Computed values

Ti₅Pd (Cmmm) | EAM (force field) (remark: without LO-TO splitting) | highest optical phonon frequency at Γ: 293 cm^-1
ZnPb₄SSe₄ (Imm2) | TASK | calculated lowest direct bandgap: 1.615 eV
BaPt₂As₂ (I4/mmm) | r2SCAN | average DOS within approximately ±0.2 eV of the Fermi level: 0.428 states/eV per atom | direction-averaged ωp: 5.072 eV | ab-plane unscreened plasma frequency: 5.616 eV | ρ0λ averaged over transport directions: 14.26 10⁻¹⁶ Ω m² | basal-plane ρλ: 12.14 10⁻¹⁶ Ω m² | c-axis resistivity scaling figure of merit (ρ0λ): 21.93 10⁻¹⁶ Ω m²
Co₅As (Cmmm) | r2SCAN (remark: doubtful: it relaxed to a cell whose proportions differ from the given one's by over 8%) | min. optical phonon freq. at Γ (imag. as negative): 102.0 cm^-1
beta-KrF₂, at 0.5 GPa | r2SCAN+rVV10 | calculated lowest direct bandgap: 3.486 eV
GaAl₃N₄ (P4̄m2), -2.4% biaxial strain in the (001) plane | PBEsol+D3(BJ) | calculated lowest direct bandgap: 3.368 eV; vs lab value: Al0.75Ga0.25N (alloy, wurtzite, P63mc): band gap 5.25 eV (film, 300 K, deep-UV photoluminescence)
SnMoS₃Te (P3m1) | rVV10 (remark: without LO-TO splitting) | highest optical phonon frequency at Γ: 405 cm^-1
MoPt₃ (Pmmn), +0.8% biaxial strain in the (100) plane | r2SCAN | largest Pt–ligand distance in the first coordination shell: 2.874 Å | strain perpendicular to the (100) plane: -0.652 %
Y₃InS (Pm3̄m) | PET-MAD-S 1.6 (machine-learned potential) | heat of formation: -1.09 eV per atom
Sr₂Cu₃Ge (R3̄m) | HSE06 (remark: without LO-TO splitting) | highest optical phonon frequency at Γ: 151 cm^-1
NaInSTe (Cc) | sX-LDA | calculated lowest direct bandgap: 2.038 eV
Li2Al2SeS3 (C2) | HSE06 | heat of formation: -1.38 eV per atom